Task: estimate the MACE-MPA-0 (machine-learned potential) result for alpha-Ti3Au.
Answer: lowest optical phonon at the zone centre (negative if imaginary) 98.82 cm⁻¹

Task: estimate the PBEsol result for tetragonal calcium tin telluride (CaSnTe2) (P4/mmm) (remark: without LO-TO splitting).
Answer: highest zone-center phonon 167 cm⁻¹

Task: estimate the PBEsol result for orthorhombic V-Ni-Rh compound V2NiRh (Cmcm).
Answer: volume 12.4 Å³ per atom

Q: What does PBEsol give for tetragonal Zr-Nb-Mo compound Zr4Nb4Mo (I4/mmm)?
A: The density of states within about 0.2 eV of the Fermi level is 1.481 states/eV per atom.

Q: What does r²SCAN+D3(BJ) give for C28H24N2O4Se4 (P-1) (remark: doubtful)?
A: The hole mass (harmonic mean over directions) is 4.886 m_e.

Q: What does PBEsol give for rhombohedral ruthenium copper oxide (RuCuO3) (R-3)?
A: The density of states within about 0.2 eV of the Fermi level is 0.701 states/eV per atom.

Q: What does LDA give for hexagonal Hf-Pd-Ni-Al compound HfPdNiAl (P6_3mc)?
A: The formation energy is -0.75 eV per atom.

Q: What does PBEsol give for tetragonal yttrium cobalt ruthenium germanide (Y2Co3RuGe4) (P-4m2) (remark: doubtful)?
A: The density of states within about 0.2 eV of the Fermi level is 0.577 states/eV per atom.

Task: estimate the HSE06 result for monoclinic Na2ScSbSe2S2 (P2/m).
Answer: formation energy -1.25 eV per atom

Q: What does AM05 give for cubic Pt-Sn compound PtSn (Pm-3m)?
A: The formation energy is -0.23 eV per atom.
Experimentally, PtSn (P63/mmc) has a formation enthalpy of -117.2 kJ/mol (298 K, direct calorimetry).

Task: estimate the TPSS result for trigonal PbHg3SSe3 (P3m1) (-4.5% biaxial strain in the (0001) plane, other dimensions held).
Answer: computed smallest direct gap 0.168 eV

Task: estimate the PBEsol result for rhombohedral hafnium gallium boride (Hf5Ga2B3) (R-3m).
Answer: formation energy -0.46 eV per atom